First-principles data

Calculations on MnZrV2O8 (C2/m) with r2SCAN+U yield a computed lowest direct bandgap of 2.13 eV. Experimentally, GeAs (C2/m) has a band gap of 0.8 eV (monoclinic layered, single crystal, 77 K, scanning tunnelling spectroscopy). Calculations on monoclinic GeAs (C2/m) with HSE yield a computed lowest direct bandgap of 0.74 eV. With vdW-DF-cx, we obtain for TaCu2LiSe4 (P-42m, #111) a computed lowest direct bandgap of 1.87 eV. Calculations on 2H delafossite AlCuO2 with HSE yield a computed lowest direct bandgap of 3.94 eV. Calculations on GaCa3As3 (Cmce, #64) with HSE yield a computed lowest direct bandgap of 1.04 eV. With r2SCAN+rVV10, we obtain for Cu3PSeS3 (P2_1, #4) a computed lowest direct bandgap of 1.18 eV. Calculations on ThCoBr6 (R-3, #148) with r2SCAN+U yield a computed lowest direct bandgap of 2.79 eV. Experiment gives TaAgO3 (perovskite type) a density of 9.244 g/cm³ (X-ray cell volume). Calculations on TaAgO3 (R-3c, #167) with HSE yield a computed lowest direct bandgap of 3.60 eV, a theoretical density of 9.20 g/cm^3 and a decomposition energy (negative if stable) of 8 meV per atom.